Formula	Symmetry	Case	Functional	Remark	Calculated band gap [eV]	measured
LiNbO3-type ZnSnO3	R3c	+1% biaxial strain in the (11-20) plane	PBEsol	-	1.1	unstrained ZnSnO3 (R3c): band gap 3.4 eV
NaGaAsH	P3m1	-	PBE0	doubtful: the step to a band edge, which was taken from another method's bands, may not hold here	2.8	-
ordered Sc0.25Ga0.25Al0.5N	P3m1	+1% [0001] uniaxial strain	HSE06	-	4.0	-
ZnHfN2	R-3m	-	PBEsol	-	1.2	-
MgYCu4	F-43m	in the MgYCo4 lattice	HSE12s	-	0.0	-
Pb2CdS2Se	P-3m1	pressure: 1 GPa	HSE12s	-	1.1	-
ordered Zr1.5Ti0.5NbN3	P3m1	-	r2SCAN	-	0.0	-
MgGaAlSeS2Te	P1	+1.6% biaxial strain parallel to (001)	LDA	-	2.0	-
ordered Cd0.25Zn0.75O	R3m	-	HSEsol	-	1.5	Cd0.25Zn0.75O (alloy, P63mc): band gap 2.46 eV (film, near-band-edge luminescence)
Ta2WNbP4	P-6m2	-	vdW-DF2	-	0.0	-
hcp Au	-	+1% [11-20] uniaxial strain	r2SCAN	-	0.0	unstrained Au (phase not stated): band gap 0 eV (a metal, no gap)
WNi2Ag	P4/mmm	-	HSE12+SOC	-	0.0	-
ordered Ba1.5Sr1.5OSe2	C2	-	HSE06	-	2.7	-
ordered YNi2Sn0.5Si1.5	Amm2	-	PBEsol+DMFT	-	0.0	-
LiGaSSe	I212121	-3% biaxial strain parallel to (010)	HSE06	-	3.7	-
Sc5RuAl4	P4/mmm	-	HSEsol	-	0.0	-